Crystal	Symmetry	System	Functional	Calculated Eg [eV]	measured
2H-SnS2	P-3m1	-1% uniaxial strain along [1-100]	HSE06	1.90	unstrained SnS2 (CdI2 type, berndtite, P-3m1): band gap 2.2 eV
La3Ni2B2N3	I4/mmm, no. 139	biaxially strained by -1.2% in the (001) plane	PBEsol	0.00	unstrained La3Ni2B2N3 (I4/mmm): band gap 0 eV (a metal, no gap)